La4Ti3O12 (space group R-3), at 12 GPa; HSE06; calculated smallest direct gap: 4.601 eV; vs observed: La4Ti3O12 (R-3) at ambient pressure: band gap = 3.95 eV (powder, diffuse reflectance onset)
MgVF6 (space group C2/m), +1% biaxial strain in the (100) plane; MACE-MPA-0+D3(BJ) (machine-learned potential); energy relative to the unstrained cell: 0.813 meV/atom; mean in-plane stress, positive in tension: 0.899 GPa
AgCu8 (space group I4/mmm); PET-OMat-S (machine-learned potential) (remark: without LO-TO splitting); highest zone-center phonon: 242 cm⁻¹
MoRu3 (space group No. 25), +2% uniaxial strain parallel to [010]; LDA; calculated band gap: 0.0 eV
K2AgYb3S6 (space group No. 12); PBEsol; volume: 23 Å³ per atom
Ga2AlSb2As (space group No. 20); r2SCAN; lowest optical phonon at the zone centre (negative if imaginary): 61.15 cm⁻¹
Na2MnI6 (space group No. 225); r2SCAN; density of states within about 0.2 eV of the Fermi level: 0.381 states/eV per atom; spin polarisation near the Fermi level: 26.63 %; largest spin moment on one atom: 3.720 μB
Co2Cu7 (space group P-31m); PBEsol; bulk modulus: 182 GPa
TaRuCoAl (space group No. 47); HISS; magnetic moment: 0.3 μB per atom
SnTi2S2Se4 (space group P3m1); r2SCAN+rVV10; density: 4.850 g/cm³; mean distance to the nearest neighbour: 2.549 Å; lattice constant a: 3.602 Å; lattice constant c: 18.12 Å; mean distance from the Ti site to its 6 nearest neighbours: 2.541 Å
HfZr5C3N3 (space group Cm), -3.6% biaxial strain in the (001) plane; PET-MAD-S 1.6 (machine-learned potential); energy relative to the unstrained cell: 51.36 meV/atom; mean in-plane stress, positive in tension: -19.51 GPa
Nb2WTiO8 (space group No. 65); r2SCAN+D3(BJ); formation energy: -2.7 eV per atom